Simulation summary

zinc blende BeTe by LDA → K0 65 GPa [experiment: bulk modulus = 66.8 GPa]
AgBiTe2 (No. 166) by WC → density of electronic states g(E) within roughly 0.2 eV on either side of the Fermi level 0.201 states/eV per atom, mean Fermi velocity ⟨vF⟩ 5.482 10⁵ m/s
alpha-Ti (No. 194) by PBE → atomic volume 17.3 A^3/atom [experiment: volume = 17.66 Å³/atom (diffraction)]
zinc blende CSi, at 9 GPa by PBEsol → conduction-band effective mass 0.28 m0 [experiment: CSi (zincblende, F-43m) at ambient pressure: electron mass = 0.31 m_e]
Co2HfSi2 (I4/mmm) by LDA → density of electronic states g(E) within roughly 0.2 eV on either side of the Fermi level 0.503 states/eV per atom
AsCoZr (No. 216) by LDA → harmonic mean of the directional hole effective masses 1.183 m0, G_Hill 93.05 GPa, isotropic Young's modulus in the Voigt–Reuss–Hill (VRH) scheme 237.7 GPa, elastic constant C11 317.0 GPa, elastic constant C12 108.0 GPa
LiI (Fm-3m), -1.5% biaxial strain in the (001) plane by PBEsol → calculated band gap Eg 4.26 eV [experiment: unstrained LiI (Fm-3m): band gap = 5.9 eV]
B2AsSb (P-4m2) by PBEsol → θD from the mean sound velocity 551.9 K
MgZnO2 (R3m), +2.25% uniaxial strain along [11-20] by HSE06@PBE → calculated smallest valence-to-conduction band gap at the same k-point 3.394 eV [experiment: MgZnO2 (alloy, P63mc): band gap = 4.5 eV (film)]
C2TaTi (No. 123) by PBEsol → θD from the mean sound velocity 720.4 K
InGaAl2N4 (I-4) by PBEsol (remark: without LO-TO splitting) → highest Γ-point phonon frequency 708 1/cm
AgLi (No. 141), on the lattice of AgAl by PBEsol → avg. NN distance rNN 2.813 Å, mean distance d_avg of the 12 nearest atoms from the Li site 2.844 Å
zinc blende CdTe, -1% biaxial strain in the (110) plane by PET-OMAD-S (machine-learned potential) → atomic volume 33.9 A^3/atom [experiment: unstrained CdTe (F-43m): volume = 34.01 Å³/atom (diffraction)]
rock-salt TiN (Fm-3m) by PBEsol → K0 301 GPa [experiment: bulk modulus = 282 GPa (powder, radial X-ray diffraction in a diamond-anvil cell at 54.7 degrees)]
zinc blende AlSb by HSE06@PBE → calculated band gap Eg 1.73 eV [experiment: band gap = 1.58 eV (sphalerite, 300 K, indirect)]
BInN2 (No. 115) by PW91+SOC → conduction-band effective mass 0.17 m0
kotulskite (PdTe), +1.5% biaxial strain in the (0001) plane, other dimensions held by PET-MAD-S 1.6 (machine-learned potential) → strain energy Es 6.767 meV atom⁻¹, average in-plane stress (tensile positive) 3.161 GPa
Br3ClCu4 (No. 215) by PBE → conduction-band effective mass 0.14 m0
wurtzite AlN (No. 186), +3% uniaxial strain along [11-20], other dimensions held by HSE06 → calculated smallest valence-to-conduction band gap at the same k-point 5.175 eV [experiment: unstrained AlN (wurtzite, P63mc): band gap = 6.02 eV (298 K)]
NbRu2Ti (Fm-3m) by PBEsol → νH 0.363, longitudinal acoustic velocity (polycrystalline average) 5.984 km s⁻¹, polycrystalline shear wave velocity 2.772 km s⁻¹, θD from the mean sound velocity 378.7 K
rock-salt ScSb (Fm-3m), at 1.5 GPa by r2SCAN → density of electronic states g(E) within roughly 0.2 eV on either side of the Fermi level 0.146 states/eV per atom
AlB2 (P6/mmm) by r2SCAN → basal-plane ρe-ph at 300 K 4.215 μΩ cm, ρph(300 K) along c 3.555 μΩ cm, electron-phonon coupling strength λ 0.477, electron mean free path at 300 K 27.26 nm
ZnSe (P63/mmc) by PBEsol → formation energy from the elements -0.39 eV/atom [experiment: ZnSe (F-43m): formation enthalpy = -163 kJ/mol]
wurtzite SZn (No. 186), +0.8% biaxial strain in the (0001) plane by PBEsol → unit-cell edge length a 3.811 Å, cell length c 6.176 Å, theoretical density 4.166 g/cm3, avg. NN distance rNN 2.326 Å, shortest Zn nearest-neighbour distance 2.326 Å, maximum distance from Zn to its first-shell neighbors 2.329 Å [experiment: unstrained SZn (hexagonal, P63mc): a = 3.814, c = 6.258 Å; unstrained SZn (wurtzite 2H, P63mc): density = 4.09 g/cm³ (X-ray density)]